Calculated properties

DFT (r2SCAN) gives Zn2Mg2S3Se [Pm, monoclinic] (+0.8% uniaxial strain along [010]) an a of 6.440 Å, a lattice parameter b of 3.992 Å, a lattice constant c of 6.844 Å, a density ρ of 3.346 g/cc, a ⟨dNN⟩ of 2.380 Å and a minimum first-shell distance around Se of 2.449 Å.

hybrid DFT (HSE06) predicts that Al2Cu2SeS3 [C2, monoclinic] (+2% uniaxial strain along [010]) has an a of 11.79 Å, a lattice parameter b of 5.515 Å, a lattice constant c of 5.386 Å, a density ρ of 3.783 g/cc, a ⟨dNN⟩ of 2.299 Å and a minimum first-shell distance around Se of 2.382 Å.

hybrid DFT (HSE06) predicts that orthorhombic sodium tetrafluoroborate has an a of 6.882 Å, a lattice parameter b of 6.246 Å, a lattice constant c of 6.865 Å, a density ρ of 2.471 g/cc, a ⟨dNN⟩ of 1.552 Å and a minimum first-shell distance around F of 1.395 Å. In experiments on it, a = 6.837, b = 6.262, c = 6.792 Å (diffraction, on the paper's own axes) and the density is 2.47 g/cm³ (293.15 K).

DFT (r2SCAN) predicts that B11 AuTi [P4/nmm, tetragonal] (+2.4% uniaxial strain along [001]) has an a of 3.296 Å, a lattice constant c of 6.233 Å, a density ρ of 12.01 g/cc, a ⟨dNN⟩ of 2.719 Å, a minimum first-shell distance around Ti of 2.719 Å and a distance from titanium to the furthest atom in its first coordination sphere of 3.296 Å. Measurements on unstrained AuTi (P4/nmm) find a = 3.335, c = 6.028 Å.

r2SCAN+D3(BJ) predicts that Ga2In2S3Se [Cm, monoclinic] (+2% biaxial strain in the (100) plane) has an a of 16.07 Å, a lattice parameter b of 3.833 Å, a lattice constant c of 6.659 Å, a density ρ of 4.447 g/cc, a ⟨dNN⟩ of 2.404 Å and a minimum first-shell distance around Ga of 2.321 Å.

DFT (r2SCAN) predicts that Ti3MoGa2 [P2/m] has an a of 4.292 Å, a lattice parameter b of 3.369 Å, a lattice constant c of 6.816 Å, a density ρ of 6.728 g/cc, a ⟨dNN⟩ of 2.688 Å and an average distance between Ti and its 14 nearest neighbours of 2.913 Å.

hybrid DFT (HSE06) predicts that Al2In3P2As3 [R3m, rhombohedral] has an a of 4.135 Å, a lattice constant c of 50.83 Å, a density ρ of 4.534 g/cc, a ⟨dNN⟩ of 2.499 Å, a minimum first-shell distance around In of 2.542 Å and a distance from indium to the furthest atom in its first coordination sphere of 2.630 Å.

DFT (PBEsol) predicts that Co2Sc2Mg [Immm, orthorhombic] (at 1.5 GPa) has an a of 4.087 Å, a lattice parameter b of 5.328 Å, a lattice constant c of 7.344 Å, a density ρ of 4.820 g/cc, a ⟨dNN⟩ of 2.449 Å and an average Sc-site bond length (15 nearest neighbors) of 3.014 Å.